intermetallic Au7Al5 [#12] by r²SCAN -> CIELAB lightness L* 85, redness (a*) 0.00, CIE b* 1, C* value in CIELAB color space 1
gallium(III) nitride [#136] by r²SCAN -> bulk-to-shear modulus ratio 1.96, longitudinal elastic wave velocity (v_l) 7.28 km s⁻¹, transverse sound velocity 4.01 km s⁻¹, mean acoustic wave velocity 4.47 km s⁻¹, Debye temperature (Θ_D) 583 K, amorphous limit of the lattice thermal conductivity 1.6 W/(m·K) [expt.: GaN (P63mc): transverse speed of sound = 4.444 km/s (single crystal, average of measured single-crystal elastic constants), mean speed of sound = 4.939 km/s (single crystal, average of measured single-crystal elastic constants); GaN (wurtzite, P63mc): longitudinal speed of sound = 8 km/s, Debye temperature = 600 K]
As3InO9 [#9] by r²SCAN -> compression modulus 42 GPa
Ba6S5Te [#12] by r²SCAN+rVV10 -> ΔE(VB1–VB2) 0.00 eV
zirconium iridium germanide (Zr2IrGe) [#11] by r²SCAN -> V_zz at the Ge nucleus -3.51 ×10²¹ V/m², asymmetry parameter of the electric field gradient at Ge 0.78, absolute value of eQV_zz/h at the germanium nucleus 16.6 MHz, highest zero-field quadrupole resonance frequency of the Ge nuclei 2.63 MHz
intermetallic Ti6Fe5Co [#65] by r²SCAN -> mean Ti Bader volume 9.6 Å³, mean Fe Bader volume 16.2 Å³, mean Co Bader volume 16.1 Å³
MnNi2O6Sb [#1] by r²SCAN+U -> magnetic moment per atom 0.4 μ_B/atom
InLaO6Te [#163] by r²SCAN+SOC -> spin-orbit-induced spin splitting in the valence band 0.00 meV, valence-band spin-splitting strength α_v 0.00 eV Å, conduction-electron spin splitting 0.00 meV, k-linear conduction-band spin-splitting coefficient 0.00 eV Å
intermetallic Ta4Nb4Pd [#139] by r²SCAN -> volume per atom 18 Å^3/atom
strontium bismuth tantalum oxide (Sr2BiTaO6) [#12] by HSE -> calculated min. direct gap 3.58 eV, calculated energy gap including spin-orbit interaction 2.80 eV, calculated minimum direct band gap with spin-orbit coupling 2.97 eV
Li6CuB4O10 [P-1] by r²SCAN shifted to the HSE06 gap -> direct absorption onset at α = 1 μm⁻¹ 5.97 eV, calculated E_onset − E_g 1.67 eV, direct absorption onset at α = 10 μm⁻¹ 6.08 eV, coefficient of direct absorption for 589 nm light 0.00 per μm, ideal solar cell efficiency for a 0.5 μm thick absorber with direct absorption only 0.0 %
intermetallic Nb12MoSn3 [#47] by r²SCAN -> Drude plasma frequency 2.67 eV, root-mean-square Fermi velocity 2.49 ×10⁵ m/s, bulk resistivity × electron mean free path 18.6 ×10⁻¹⁶ Ω m², lowest plasma frequency ω_p 2.44 eV, largest principal value of ω_p 2.84 eV, product of bulk resistivity and mean free path (ρ_0λ) along the optimal axis 17.5 ×10⁻¹⁶ Ω m²
intermetallic MnFe2Pt [#139] by r²SCAN -> elastic tensor component C11 233 GPa, elastic tensor component C12 161 GPa, elastic tensor component C13 105 GPa, elastic tensor component C33 241 GPa, elastic tensor component C44 104 GPa, elastic tensor component C66 143 GPa
C2H18N18 [#2] by r²SCAN+rVV10 -> mean C Bader volume 5.5 Å³, mean H Bader volume 3.1 Å³, mean N Bader volume 13.5 Å³
Pu(SeO3)2 [P21/c] by r²SCAN -> heat of formation -1.7 eV atom⁻¹
potassium copper tantalum selenide (K3Cu3Ta2Se8) [#15] by r²SCAN+rVV10 -> hole effective mass along the b axis 0.89 mₑ, effective mass of holes in a direction inclined at 22° to [101] 13 mₑ, effective mass of holes in a direction inclined at 9° to [10−1] 20 mₑ